DFT results

According to PET-MAD-S 1.6 (machine-learned potential), TiSn3S4Te4 (space group C2) (+1.5% biaxial strain in the (100) plane, other dimensions held) has an E_strain of 3.050 meV/atom and an average in-plane normal stress (+ tensile, − compressive) of 1.099 GPa.

According to DFT-r2SCAN, Al7 Ca1 Ir2 (space group I4/mmm, No. 139) has an E_f of -0.6 eV atom⁻¹.

At the optB88-vdW level, As2 Se1 Te2 (space group R-3m, No. 166) shows a G_Hill of 21.54 GPa, a Young's modulus (Voigt–Reuss–Hill average) of 53.62 GPa, an elastic stiffness constant C11 of 94.73 GPa, an elastic stiffness constant C12 of 21.06 GPa and an elastic stiffness constant C13 of 20.47 GPa.

According to optB86b-vdW, N (space group Cmcm) (at 3 GPa) has a cell volume per atom of 15 Å³/atom.

At the PBEsol+SOC level, D019 Fe3Ga (+2% uniaxial strain along [0001]) shows a density of electronic states g(E) within roughly 0.2 eV on either side of the Fermi level of 0.720 states/eV per atom, a maximum local spin moment of 2.189 μ_B and a magnitude of the largest atomic orbital magnetic moment of 0.053 μ_B. In the lab, unstrained Fe3Ga (Fm-3m) shows an ordered moment of 1.7 μB (for Fe).

According to DFT-HSE06, Au3 Nb1 (space group Pmmn, No. 59) has a calculated energy gap of 0.0 eV.

At the PET-MAD-S 1.6+D3(BJ) (machine-learned potential) level, Al5PSb4 (space group R3m) (+1.5% biaxial strain in the (0001) plane) shows a cell volume per atom of 28 Å³/atom.

According to optB88-vdW, In1 O1 Se2 Y1 (space group P4/nmm, No. 129) has a cell volume per atom of 22 Å³/atom.

At the HISS+SOC level, Au1 Cu2 Te6 (space group P-31m, No. 162) (on the lattice of Pd2AuTe6) shows a density of electronic states g(E) within roughly 0.2 eV on either side of the Fermi level of 0.430 states/eV per atom.

At the DFT-PBEsol level, Fe8 Mn1 Pt3 (space group P2/m, No. 10) (remark: not the ground state; without LO-TO splitting) shows a highest optical phonon frequency at Γ of 293 cm⁻¹.

According to SG4, MgSn2Zn3O6 (space group P4mm) has a calculated minimum direct band gap of 1.557 eV.

According to BEEF-vdW, Co2 Fe1 Pd2 Pt4 (space group Cm, No. 8) (remark: doubtful: it includes the strain energy of another functional's geometry) has an E_f of -0.1 eV atom⁻¹.

According to DFT-PBEsol, LaCdGa2Al4 (space group P4/mmm) (remark: without LO-TO splitting) has a highest optical phonon frequency at Γ of 300 cm⁻¹.

According to MS1, Cd1 Cl6 Cs1 Ga1 (space group P312, No. 149) has a cell volume per atom of 33 Å³/atom.

According to DFT (LDA), AgZn5 (space group Cmmm) has a density of electronic states g(E) within roughly 0.2 eV on either side of the Fermi level of 0.247 states/eV per atom, a G_Hill of 28.54 GPa, a Young's modulus (Voigt–Reuss–Hill average) of 79.47 GPa, an energy relative to the P-62m phase of 56.10 meV/atom, a Poisson's ratio (Hill) of 0.392 and a polycrystalline longitudinal sound velocity of 4.229 km s⁻¹.

At the DFT-r2SCAN level, RhCuAl3 (space group I4mm) shows a density of electronic states g(E) within roughly 0.2 eV on either side of the Fermi level of 0.380 states/eV per atom.